Computed values

HSE06 predicts that a Se atom occupying a Fe lattice site (site 1 of 2) in hexagonal BaFeO3 (1 of 6 replaced) has a DOS within ~0.4 eV of EF of 0.020 states/eV per atom, a net spin magnetisation per cell of 20 μ_B and a largest single-site spin moment (m_max) of 4.076 μ_B.

LDA predicts that In2Ga6As3PSb4 in Fmm2 (remark: doubtful: it includes the strain energy of another functional's geometry) has a mixing enthalpy with respect to P-4m2 InGa3P2Sb2 and P-4m2 InGa3As2Sb2 of 0.044 meV atom⁻¹.

optPBE-vdW gives a Ta atom occupying a Zr lattice site (11-fold site) in Hf2Zr7 in #189 (1 of 21 replaced) a DOS within ~0.4 eV of EF of 1.216 states/eV per atom.

PBEsol predicts that MgCu5 in #155 has a mean atomic volume of 12.3 Å3/atom.

PBEsol predicts that Na4Ag2I5Cl in #12 has an average electron effective mass of 0.25 mₑ.

PBEsol predicts that the (100) face of In4AlP3Sb2 in #119 (8.6 Å thin film) has an electron affinity (EA) of 3.99 eV.

r2SCAN+SOC predicts that a F atom occupying a C lattice site in HfNb2CN2 in #107 (1 of 5 replaced) has a DOS within ~0.4 eV of EF of 0.336 states/eV per atom.

optB88-vdW gives a Bi atom occupying a Te lattice site (site 2 of 2) in Ba4SeTe3 in #47 (1 of 12 replaced) a net spin magnetisation per cell of 1 μ_B and a largest single-site spin moment (m_max) of 0.529 μ_B.

BLYP gives CoPtPdNi in I-4m2 (remark: doubtful: it includes the strain energy of another functional's geometry) a formation energy of 0.06 eV/atom.

r2SCAN+rVV10 gives a sheet of Hf3Zr2SSe9 in Cm (1 layer) (remark: doubtful: it includes the strain energy of another functional's geometry) a formation energy of -1.51 eV/atom.

HSE06 predicts that an In atom occupying a Ga lattice site in beta-CuGaO2 (doped with 25% indium) has a computed widest band gap in the vicinity of the Fermi level of 1.239 eV and a computed ε(lowest unoccupied) − ε(highest occupied) of 1.239 eV. In experiments on CuGaO2 (Pna21), the optical gap is 1.47 eV (at an unstated temperature, by diffuse reflectance, on a powder).

HISS predicts that a (010)-oriented film of Cd2HgTe3 (t_film ≈ 14 Å, surface ∥ parent {110}_cubic, outermost Te → Se) has an electron affinity (EA) of 4.17 eV.